DFT results

Formula; Space group; System; expt.; Method; Result
ordered Ge0.25Si0.75O2; C2; -1.2% equibiaxial strain in (001); -; PBEsol; electron effective mass m* 0.59 mₑ
NbK3O8; I-42m; +1.2% equibiaxial strain in (100); -; PBEsol; volume per atom 15.1 A^3/atom
ordered Cd0.5Hg0.5Br2; -; freestanding sheet, in-plane uniaxial ε = +0.8%, ⊥ shortest lattice translation; -; HSE06@PBE; CBM depth below vacuum 4.62 eV
AlWZrC; P-3m1; P3m1 ordered phase, 17% dissimilar pairs; -; r²SCAN; volume per atom 15.0 A^3/atom
GaInHgTe4; Aem2; -; -; PBEsol; ΔEf -0.26 eV atom⁻¹
V2Ti3S2Se8; P3m1; -; -; PBE+D3(BJ); "theoretical density 5.404 g/cc; mean NN distance 2.481 Å; unit-cell parameter a 3.395 Å; unit cell dimension c 28.98 Å; ⟨d⟩ from the Ti site to its 6 NNs 2.508 Å"
rutile TiO2; -; uniaxial strain ∥ [001]: -0.8%; unstrained TiO2 (P42/mnm): volume = 10.41 Å³/atom (diffraction); Buckingham (force field); volume per atom 10.1 A^3/atom
AlAgO2; P63/mmc; -; AlAgO2 (Pna21): band gap = 2.83 eV; GW (G0W0 from PBEsol); calculated E_gap 2.77 eV
Fe2CoPtNi4; Pmm2; +1.5% uniaxial strain along [010]; -; PBEsol; magnetic moment per atom 1.29 μB per atom
tetragonal TiPbO3; -; +0.5% equibiaxial strain in (001); "unstrained TiPbO3 (tetragonal perovskite, P4mm): a = 3.902, c = 4.156 Å (single crystal, 298 K, neutron diffraction); unstrained TiPbO3 (tetragonal, P4mm): density = 7.999 g/cm³ (single crystal)"; PBEsol; "unit-cell parameter a 3.894 Å; unit cell dimension c 4.151 Å; theoretical density 7.993 g/cc; mean NN distance 2.002 Å; minimum first-shell distance around O 1.778 Å; distance from oxygen to the furthest atom in its first coordination sphere 1.975 Å"
ZrTiN; Pmn21; -; -; PET-OMat-S (machine-learned potential); compression modulus 178 GPa
MgZnZr2O6; R3; -; -; PBE; volume per atom 11.9 A^3/atom
HfZr4NbN6; Cm; +3% biaxial strain in the (001) plane; -; PBEsol; volume per atom 12.0 A^3/atom
Mo2K3O7Br; P63/mmc; -; -; HSE03; calculated min. direct gap 4.057 eV
body-centered cubic Ru; -; -; -; rSCAN; "electronic density of states near the Fermi level (within about 0.2 eV) 1.765 states/eV per atom; average electron speed at the Fermi level 4.000 10⁵ m/s"
ordered Ga0.8In0.2N; Immm; -; -; PBEsol; "theoretical density 7.630 g/cc; mean NN distance 2.099 Å; unit-cell parameter a 3.039 Å; length of lattice vector b 4.344 Å; unit cell dimension c 15.29 Å; ⟨d⟩ from the Ga site to its 6 NNs 2.143 Å"
CdMnTe2; Cm; +0.75% shear strain between [100] and [010]; -; PBEsol; "maximum site-projected spin moment 4.116 μ_B; E_strain 0.072 meV per atom; tangential stress 0.098 GPa"
AgCs3O; P63/mmc; -2% equibiaxial strain in (10-10); -; MACE-MPA-0+D3(BJ) (machine-learned potential); volume per atom 36.6 A^3/atom
ordered Sn0.5Si0.5C; P3m1; P3m1 ordered phase, 25% dissimilar pairs; -; PBE; ΔEf 0.42 eV atom⁻¹
rhombohedral GaF3; -; -; bulk modulus = 28 GPa (powder, angle-dispersive X-ray diffraction up to 10 GPa); optB88-vdW; compression modulus 63 GPa
MgZn2O3; P63mc; +2.4% uniaxial strain along [1-100]; MgZn2O3 (alloy, P63mc): band gap = 3.99 eV (film, optical transmission); HSE06@PBE; calculated E_gap 3.13 eV
ordered Hf0.25Zr0.5Ti0.25O2; I-42m; -3% (110) biaxial strain, out-of-plane dimension fixed; -; HSE06; calculated E_gap 5.14 eV
Hf2Ta; P-3m1; at 1 GPa; -; PBE; electronic density of states near the Fermi level (within about 0.2 eV) 1.339 states/eV per atom
GeTiO3; Amm2; -; -; mBJ; electron effective mass m* 1.61 mₑ